{"compound": "Cu5S", "space_group": "C2/m", "method": "PBEsol", "volume per atom [A^3/atom]": 12}
{"compound": "Mn3Ge", "space_group": "Pm-3m", "system": "+1.5% [001] uniaxial strain", "method": "PBEsol", "volume per atom [A^3/atom]": 12}
{"compound": "BiPd2Te", "space_group": "P-6m2", "method": "MACE-MPA-0 (machine-learned potential)", "volume per atom [A^3/atom]": 23}
{"compound": "SnHf3", "space_group": "P63/mmc", "method": "PET-OMat-S (machine-learned potential)", "volume per atom [A^3/atom]": 22}
{"compound": "ordered Hg0.25Zn0.75S", "space_group": "P3m1", "system": "(0001)-plane biaxial strain: +2%", "method": "CHGNet 0.3.0 (machine-learned potential)", "volume per atom [A^3/atom]": 22}
{"compound": "ZnCaSr4", "space_group": "P4/mmm", "method": "r²SCAN+D3(BJ)", "volume per atom [A^3/atom]": 43}
{"compound": "PtAgCsF6", "space_group": "P312", "method": "PBEsol", "volume per atom [A^3/atom]": 21}
{"compound": "orthorhombic CuSrO2", "system": "-1% [010] uniaxial strain", "method": "r²SCAN", "volume per atom [A^3/atom]": 13}
{"compound": "Ti3Ni", "space_group": "Pm-3n", "method": "r²SCAN", "volume per atom [A^3/atom]": 15}
{"compound": "YCl3", "space_group": "Pmmn", "method": "r²SCAN", "volume per atom [A^3/atom]": 29, "lab value": "YCl3 (C2/m): volume = 31.05 Å³/atom (diffraction)"}
{"compound": "Ga6N2P3As", "space_group": "P3m1", "method": "r²SCAN", "volume per atom [A^3/atom]": 18}
{"compound": "C6Cl4Se6Ru2", "space_group": "C2/m", "system": "at a pressure of 2 GPa", "method": "rVV10", "volume per atom [A^3/atom]": 24}
{"compound": "Ag3Cr", "space_group": "Pm-3m", "method": "LDA", "volume per atom [A^3/atom]": 16}
{"compound": "PtHf3S2Se6", "space_group": "P2/m", "system": "+1% [010] uniaxial strain", "method": "PET-OMat-S+D3(BJ) (machine-learned potential)", "volume per atom [A^3/atom]": 23}
{"compound": "Al4AgIrSc2", "space_group": "Amm2", "method": "PBEsol", "volume per atom [A^3/atom]": 17}
{"compound": "Zr4BN3", "space_group": "Pm-3m", "system": "at 8 GPa", "method": "r²SCAN", "volume per atom [A^3/atom]": 12}
{"compound": "Sn2LaKO6", "space_group": "I-42m", "method": "r²SCAN", "volume per atom [A^3/atom]": 13}
{"compound": "anti-CdCl2-type Cs2O", "space_group": "R-3m", "system": "(0001)-plane biaxial strain: +1.5%", "method": "LDA", "volume per atom [A^3/atom]": 31, "lab value": "unstrained Cs2O (R-3m): volume = 33.10 Å³/atom (diffraction)"}
{"compound": "Zn3STe2", "space_group": "I212121", "method": "r²SCAN", "volume per atom [A^3/atom]": 23}
{"compound": "Mg4PbSiO8", "space_group": "P3m1", "method": "HSE06", "volume per atom [A^3/atom]": 12}
{"compound": "ScTi3P2", "space_group": "I4mm", "method": "r²SCAN", "volume per atom [A^3/atom]": 16}
{"compound": "AlAu3O6", "space_group": "P-1", "method": "PBEsol", "remark": "doubtful: it relaxed to a cell whose proportions differ from the given one's by over 8%", "volume per atom [A^3/atom]": 12}
{"compound": "Ga5AsSe4", "space_group": "Immm", "method": "MACE-MPA-0 (machine-learned potential)", "volume per atom [A^3/atom]": 21}
{"compound": "Sn4InPd", "space_group": "P4/mmm", "method": "SCAN+rVV10", "volume per atom [A^3/atom]": 26}
{"compound": "Mo3VB4", "space_group": "P-1", "method": "r²SCAN", "volume per atom [A^3/atom]": 10}
{"compound": "MnCo3Al2", "space_group": "P-3m1", "method": "SevenNet-l3i5 (machine-learned potential)", "volume per atom [A^3/atom]": 12}
{"compound": "ordered TaPdGe0.5Si0.5", "space_group": "Pmc21", "method": "r²SCAN+rVV10", "volume per atom [A^3/atom]": 15}
{"compound": "ZnSn3S4", "space_group": "R-3m", "method": "PBEsol", "volume per atom [A^3/atom]": 22}
{"compound": "Hg2Cd5STe6", "space_group": "Cm", "system": "(001)-plane biaxial strain: +1.2%", "method": "HSE06", "volume per atom [A^3/atom]": 34}
{"compound": "tetragonal InTe", "method": "BEEF-vdW", "volume per atom [A^3/atom]": 35, "lab value": "InTe (Fm-3m): volume = 29.22 Å³/atom (diffraction)"}
{"compound": "AgC5N6H3", "space_group": "P21/c", "system": "-1.2% [001] uniaxial strain", "method": "r²SCAN+rVV10+SOC", "volume per atom [A^3/atom]": 10, "lab value": "unstrained AgC5N6H3 (P21/c): volume = 10.72 Å³/atom (273 K, diffraction)"}
{"compound": "ordered FrNa0.5Li0.5Se", "space_group": "P-4m2", "system": "-3% [100] uniaxial strain", "method": "r²SCAN", "volume per atom [A^3/atom]": 32}